First-principles data

HSE06 hybrid DFT gives arsenic substituting for oxygen (next to 1 Si) in sillimanite (Al₂SiO₅) (1-in-20 replacement) a calculated max. energy gap near E_F of 2.323 eV, a calculated ε(lowest unoccupied) − ε(highest occupied) of 1.525 eV, a total magnetic moment per cell of 1 μB and a highest spin moment of any atom of 0.349 μB. Experiment gives undoped Al2SiO5 (Pnma) a band gap of 9.1 eV (single crystal, XPS valence edge plus core-level electron energy loss onset).